{"formula": "Zr2Pt2GaP", "sg": "I-42d, no. 122", "xc": "PET-OMat-S (machine-learned potential)", "elastic constant C44 [GPa]": 57.15, "Poisson's ratio (Hill average)": 0.339, "longitudinal speed of sound in a polycrystal [km/s]": 4.655, "transverse speed of sound in a polycrystal [km/s]": 2.298, "elastic Debye temperature [K]": 285.8}
{"formula": "Mg2ZnNi", "sg": "P4/mmm, no. 123", "xc": "PET-OMat-S (machine-learned potential)", "elastic constant C44 [GPa]": 65.98, "Poisson's ratio (Hill average)": 0.301, "longitudinal speed of sound in a polycrystal [km/s]": 4.969, "transverse speed of sound in a polycrystal [km/s]": 2.650, "elastic Debye temperature [K]": 352.1}
{"formula": "chalcopyrite CuInS2", "observed": "Debye temperature 264 K (bulk)", "xc": "PBEsol", "elastic constant C44 [GPa]": 38.69, "Poisson's ratio (Hill average)": 0.343, "longitudinal speed of sound in a polycrystal [km/s]": 4.787, "transverse speed of sound in a polycrystal [km/s]": 2.341, "elastic Debye temperature [K]": 284.8}
{"formula": "YScO3", "sg": "R3c, no. 161", "xc": "PET-OMAD-S (machine-learned potential)", "elastic constant C44 [GPa]": 75.00, "Poisson's ratio (Hill average)": 0.291, "longitudinal speed of sound in a polycrystal [km/s]": 7.196, "transverse speed of sound in a polycrystal [km/s]": 3.905, "elastic Debye temperature [K]": 557.1}
{"formula": "RbCdSb", "sg": "P6_3/mmc, no. 194", "xc": "MACE-MPA-0+D3(BJ) (machine-learned potential)", "elastic constant C44 [GPa]": 11.33, "Poisson's ratio (Hill average)": 0.260, "longitudinal speed of sound in a polycrystal [km/s]": 2.981, "transverse speed of sound in a polycrystal [km/s]": 1.698, "elastic Debye temperature [K]": 170.3}
{"formula": "LiLuAg2P2", "sg": "P-3m1", "xc": "MACE-MPA-0 (machine-learned potential)", "elastic constant C44 [GPa]": 37.39, "Poisson's ratio (Hill average)": 0.320, "longitudinal speed of sound in a polycrystal [km/s]": 4.408, "transverse speed of sound in a polycrystal [km/s]": 2.269, "elastic Debye temperature [K]": 292.6}
{"formula": "BaRhInSn", "sg": "R3m", "xc": "PET-OMat-S (machine-learned potential)", "elastic constant C44 [GPa]": 20.68, "Poisson's ratio (Hill average)": 0.337, "longitudinal speed of sound in a polycrystal [km/s]": 3.357, "transverse speed of sound in a polycrystal [km/s]": 1.663, "elastic Debye temperature [K]": 180.7}
{"formula": "Sc3In2Al2N7", "sg": "R-3m, no. 166", "xc": "PET-OMat-S (machine-learned potential)", "elastic constant C44 [GPa]": 116.6, "Poisson's ratio (Hill average)": 0.231, "longitudinal speed of sound in a polycrystal [km/s]": 8.057, "transverse speed of sound in a polycrystal [km/s]": 4.764, "elastic Debye temperature [K]": 705.0}
{"formula": "AlB2-type ScB2", "observed": "Debye temperature 790 K (AlB2 type, calorimetric, corrected value from low-temperature heat capacity)", "xc": "PET-OMAD-S (machine-learned potential)", "elastic constant C44 [GPa]": 169.7, "Poisson's ratio (Hill average)": 0.120, "longitudinal speed of sound in a polycrystal [km/s]": 10.58, "transverse speed of sound in a polycrystal [km/s]": 6.951, "elastic Debye temperature [K]": 1058}
{"formula": "Ga2CO", "sg": "I-42d, no. 122", "xc": "SevenNet-0 (machine-learned potential)", "elastic constant C44 [GPa]": 63.06, "Poisson's ratio (Hill average)": 0.357, "longitudinal speed of sound in a polycrystal [km/s]": 5.858, "transverse speed of sound in a polycrystal [km/s]": 2.761, "elastic Debye temperature [K]": 398.2}
{"formula": "In3BiTe4", "sg": "I4/mmm", "xc": "PBEsol", "elastic constant C44 [GPa]": 8.59, "Poisson's ratio (Hill average)": 0.367, "longitudinal speed of sound in a polycrystal [km/s]": 2.958, "transverse speed of sound in a polycrystal [km/s]": 1.357, "elastic Debye temperature [K]": 145.7}
{"formula": "TlNbO3", "sg": "R3m, no. 160", "xc": "HSE12", "elastic constant C44 [GPa]": 8.83}
{"formula": "Pb2SnS2Te", "sg": "P-3m1", "xc": "MACE-MPA-0 (machine-learned potential)", "elastic constant C44 [GPa]": 33.19, "Poisson's ratio (Hill average)": 0.293, "longitudinal speed of sound in a polycrystal [km/s]": 3.279, "transverse speed of sound in a polycrystal [km/s]": 1.773, "elastic Debye temperature [K]": 191.6}
{"formula": "SrPbF6", "sg": "P312, no. 149", "xc": "PET-MAD-S 1.6 (machine-learned potential)", "elastic constant C44 [GPa]": 32.96, "Poisson's ratio (Hill average)": 0.223, "longitudinal speed of sound in a polycrystal [km/s]": 2.952, "transverse speed of sound in a polycrystal [km/s]": 1.762, "elastic Debye temperature [K]": 219.6}
{"formula": "Ta2NbTi3C3", "sg": "P3m1, no. 156", "xc": "PET-OMat-S (machine-learned potential)", "elastic constant C44 [GPa]": 45.15, "Poisson's ratio (Hill average)": 0.316, "longitudinal speed of sound in a polycrystal [km/s]": 5.651, "transverse speed of sound in a polycrystal [km/s]": 2.930, "elastic Debye temperature [K]": 408.9}
{"formula": "Pd2AgZn6", "sg": "P-62m, no. 189", "xc": "MACE-MPA-0 (machine-learned potential)", "elastic constant C44 [GPa]": 14.06, "Poisson's ratio (Hill average)": 0.395, "longitudinal speed of sound in a polycrystal [km/s]": 3.793, "transverse speed of sound in a polycrystal [km/s]": 1.579, "elastic Debye temperature [K]": 214.3}
{"formula": "In2Ga3PAs4", "sg": "R3m", "xc": "PBEsol", "elastic constant C44 [GPa]": 31.58, "Poisson's ratio (Hill average)": 0.268, "Vickers hardness (empirical estimate) [GPa]": 5.353, "longitudinal speed of sound in a polycrystal [km/s]": 4.610, "transverse speed of sound in a polycrystal [km/s]": 2.596, "elastic Debye temperature [K]": 296.9}
{"formula": "Cs2RbPF6", "sg": "Fm-3m, no. 225", "xc": "LDA", "elastic constant C44 [GPa]": 7.54, "Poisson's ratio (Hill average)": 0.370, "longitudinal speed of sound in a polycrystal [km/s]": 4.079, "transverse speed of sound in a polycrystal [km/s]": 1.853, "elastic Debye temperature [K]": 236.5}
{"formula": "CaCdBr2", "sg": "R-3m, no. 166", "xc": "PET-OMat-S (machine-learned potential)", "remark": "doubtful: it relaxed to a cell whose proportions differ from the given one's by over 8%", "elastic constant C44 [GPa]": 0.66, "Poisson's ratio (Hill average)": 0.357, "longitudinal speed of sound in a polycrystal [km/s]": 2.093, "transverse speed of sound in a polycrystal [km/s]": 0.986, "elastic Debye temperature [K]": 91.49}
{"formula": "Nb2BAs", "sg": "P6_3/mmc, no. 194", "xc": "PET-OMAD-S (machine-learned potential)", "elastic constant C44 [GPa]": 166.6, "Poisson's ratio (Hill average)": 0.242, "longitudinal speed of sound in a polycrystal [km/s]": 6.548, "transverse speed of sound in a polycrystal [km/s]": 3.818, "elastic Debye temperature [K]": 515.8}
{"formula": "Ta4MnCo", "sg": "I422, no. 97", "xc": "PET-OMat-S (machine-learned potential)", "elastic constant C44 [GPa]": 64.12, "Poisson's ratio (Hill average)": 0.380, "longitudinal speed of sound in a polycrystal [km/s]": 4.364, "transverse speed of sound in a polycrystal [km/s]": 1.923, "elastic Debye temperature [K]": 257.5}
{"formula": "Sc3Cu2Al", "sg": "P4/mmm", "xc": "PET-OMat-S (machine-learned potential)", "elastic constant C44 [GPa]": 61.35, "Poisson's ratio (Hill average)": 0.291, "longitudinal speed of sound in a polycrystal [km/s]": 5.529, "transverse speed of sound in a polycrystal [km/s]": 3.002, "elastic Debye temperature [K]": 380.8}
{"formula": "Pd2AuZn3", "sg": "P4/mmm, no. 123", "xc": "PET-OMAD-S (machine-learned potential)", "elastic constant C44 [GPa]": 67.95, "Poisson's ratio (Hill average)": 0.370, "longitudinal speed of sound in a polycrystal [km/s]": 4.128, "transverse speed of sound in a polycrystal [km/s]": 1.876, "elastic Debye temperature [K]": 259.8}
{"formula": "BeCu2", "sg": "I4/mmm, no. 139", "xc": "PET-OMat-S (machine-learned potential)", "elastic constant C44 [GPa]": 104.7, "Poisson's ratio (Hill average)": 0.324, "longitudinal speed of sound in a polycrystal [km/s]": 5.505, "transverse speed of sound in a polycrystal [km/s]": 2.810, "elastic Debye temperature [K]": 429.9}
{"formula": "NaAg3HfSe4", "sg": "P-43m, no. 215", "xc": "LDA", "elastic constant C44 [GPa]": 7.14, "Poisson's ratio (Hill average)": 0.383, "longitudinal speed of sound in a polycrystal [km/s]": 3.036, "transverse speed of sound in a polycrystal [km/s]": 1.323, "elastic Debye temperature [K]": 151.1}
{"formula": "Au2InGaTe4", "sg": "I-42m", "xc": "MACE-MPA-0 (machine-learned potential)", "elastic constant C44 [GPa]": 15.62, "Poisson's ratio (Hill average)": 0.377, "longitudinal speed of sound in a polycrystal [km/s]": 2.906, "transverse speed of sound in a polycrystal [km/s]": 1.292, "elastic Debye temperature [K]": 135.6}
{"formula": "Cs3SeO4H", "sg": "P-43m, no. 215", "xc": "AM05", "elastic constant C44 [GPa]": 9.62, "Poisson's ratio (Hill average)": 0.267, "longitudinal speed of sound in a polycrystal [km/s]": 2.753, "transverse speed of sound in a polycrystal [km/s]": 1.553, "elastic Debye temperature [K]": 173.8}
{"formula": "chalcopyrite CuInSe2", "observed": "Poisson's ratio 0.35 (polycrystal, 295 K, from pulse-echo speeds of sound), longitudinal speed of sound 4.143 km/s (polycrystal, 295 K, ultrasonic pulse-echo), transverse speed of sound 2.1 km/s (diamond-like, literature experiment), Debye temperature 221.9 K (chalcopyrite)", "xc": "r2SCAN", "elastic constant C44 [GPa]": 33.07, "Poisson's ratio (Hill average)": 0.332, "longitudinal speed of sound in a polycrystal [km/s]": 4.028, "transverse speed of sound in a polycrystal [km/s]": 2.018, "elastic Debye temperature [K]": 231.8}
{"formula": "YRu2AlSi", "sg": "I4mm, no. 107", "xc": "MACE-MPA-0 (machine-learned potential)", "elastic constant C44 [GPa]": 39.95, "Poisson's ratio (Hill average)": 0.312, "longitudinal speed of sound in a polycrystal [km/s]": 5.438, "transverse speed of sound in a polycrystal [km/s]": 2.844, "elastic Debye temperature [K]": 363.9}
{"formula": "ZrMnZn4", "sg": "F-43m, no. 216", "xc": "PBEsol", "elastic constant C44 [GPa]": 75.67, "largest spin moment on one atom [μB]": 2.121, "Poisson's ratio (Hill average)": 0.246, "longitudinal speed of sound in a polycrystal [km/s]": 5.338, "transverse speed of sound in a polycrystal [km/s]": 3.099, "elastic Debye temperature [K]": 422.3}
{"formula": "Mg3RhCu2", "sg": "P4/mmm, no. 123", "xc": "PET-OMAD-S (machine-learned potential)", "elastic constant C44 [GPa]": 63.66, "Poisson's ratio (Hill average)": 0.289, "longitudinal speed of sound in a polycrystal [km/s]": 4.950, "transverse speed of sound in a polycrystal [km/s]": 2.699, "elastic Debye temperature [K]": 363.9}
{"formula": "Hf2MoPd", "sg": "Fm-3m, no. 225", "xc": "r2SCAN", "elastic constant C44 [GPa]": 69.13, "Poisson's ratio (Hill average)": 0.307, "longitudinal speed of sound in a polycrystal [km/s]": 4.588, "transverse speed of sound in a polycrystal [km/s]": 2.422, "elastic Debye temperature [K]": 309.0}